Formula, Symmetry, System, Functional, Remark, Result, measured
MgMnSi2O6, C2/c, -, PBE+U, -, maximum local spin moment 4.640 μ_B, -
melilite-type Ca₂CoO₇Si₂, -, -, PBE+U, -, maximum local spin moment 2.700 μ_B, "ordered moment = 3.1 μB (melilite (averaged tetragonal structure), single crystal, for Co, 2 K, single-crystal neutron diffraction)"
PbCr₃Sn₄O₁₂ (lead chromium tin oxide), Im3̄, -, r2SCAN, -, maximum local spin moment 3.720 μ_B, -
La₂TiGaO₆ (lanthanum titanium gallium oxide), P4/mmm, at 10 GPa, PBEsol, -, maximum local spin moment 0.296 μ_B, -
Fe₄Zr₂Ge₅ (iron zirconium germanide), Ibam, -, PBE, -, maximum local spin moment 2.170 μ_B, -
HfTaMn₄ intermetallic, P6₃/mmc, -, PBE, -, maximum local spin moment 0.040 μ_B, -
Hf₄IrNi intermetallic, F4̄3m, -, PBE, -, maximum local spin moment 0.000 μ_B, -
CrO₆Se₂, P2₁/c, -, r2SCAN, -, maximum local spin moment 2.078 μ_B, -
C₆Cs₂LiMnN₆, Fm3̄m, -, PBE, -, maximum local spin moment 1.802 μ_B, -
dirubidium hexafluoromanganate (Rb₂MnF₆), Fm3̄m, "+1.6% biaxial strain in the (111) plane, other dimensions held", optB88-vdW+U, -, maximum local spin moment 2.906 μ_B, -
Cd₂TiMnO₆ (cadmium titanium manganese oxide), P4/mmm, -, PBE+U, -, maximum local spin moment 3.169 μ_B, -
ordered MnSe₀.₂₅Te₀.₇₅, P4mm, +0.5% biaxial strain in the (001) plane, PBE, -, maximum local spin moment 3.612 μ_B, -
vanadium(IV) oxide (VO₂), I4/mmm, -, HSE06, -, maximum local spin moment 0.820 μ_B, -
CdCrMnO₄ (cadmium chromium manganese oxide), C2/c, +5.4% shear strain between [100] and [010], PBEsol, -, maximum local spin moment 3.555 μ_B; E_strain 6.326 meV per atom; shearing stress 3.299 GPa, -
NiCrO4, Cmcm, +1% uniaxial strain along [100], r2SCAN, -, maximum local spin moment 1.586 μ_B; E_strain 0.635 meV per atom; tension-positive uniaxial stress 1.893 GPa, -
trimanganese tellurate (Mn₃TeO₆), R3̄, -, PBEsol, -, maximum local spin moment 4.430 μ_B, -
MgMnOSe, Pm, on the lattice of MgMnOS, PBEsol, -, maximum local spin moment 4.506 μ_B, -
Hf₉Co₂As₄ (hafnium cobalt arsenide), P4/mbm, -, PBE, -, maximum local spin moment 0.000 μ_B, -
LuNiAu₁₂ intermetallic, Fm3̄c, -, PBE, -, maximum local spin moment 0.000 μ_B, -
Sr₃Ti₄Mn₂O₁₅ (strontium titanium manganese oxide), C2/m, -, r2SCAN, -, maximum local spin moment 2.870 μ_B, -
NaLiVO2, Pm, -, PBE, doubtful, maximum local spin moment 1.783 μ_B, -
spinel CdCr2O4, Fd-3m, spins ferromagnetic, PBE+U, -, maximum local spin moment 2.868 μ_B, -
MnSe, I-4m2, -, PBE, -, maximum local spin moment 4.016 μ_B, -
RuCu2, Fm-3m, -, PBEsol, -, maximum local spin moment 1.343 μ_B, -
Mg2VFe3O8, C2/m, -, r2SCAN, -, maximum local spin moment 4.110 μ_B, -
CoSO4, Cmcm, "+2.4% biaxial strain in the (100) plane, other dimensions held", r2SCAN, -, maximum local spin moment 2.739 μ_B; E_strain 4.862 meV per atom; half-trace of the in-plane stress tensor (compression negative) 3.448 GPa, "unstrained CoSO4 (CrVO4 type, Cmcm): ordered moment = 3.3 μB (for Co)"
NbV₂Pd₅Ni₄ intermetallic, Pmmn, -, PBE, -, maximum local spin moment 0.250 μ_B, -
RbMn₃F₁₀ (rubidium manganese fluoride), Pmma, -, PBE+U, -, maximum local spin moment 4.130 μ_B, -
NaLa2FeO6, R-3, -1% biaxial strain in the (11-20) plane, LAK, -, maximum local spin moment 2.679 μ_B, -
Cr₂GeO₅, Cmc2₁, -, PBE+U, -, maximum local spin moment 2.980 μ_B, -
orthorhombic lithium manganese dioxide, -, -, LDA+U, -, maximum local spin moment 3.666 μ_B, "ordered moment = 3.69 μB (for Mn, 11 K, neutron powder diffraction)"
NaCoZr₂F₁₁ (sodium cobalt zirconium fluoride), C2/m, -1% uniaxial strain along [010], PBEsol, -, maximum local spin moment 2.565 μ_B; tension-positive uniaxial stress -1.351 GPa, -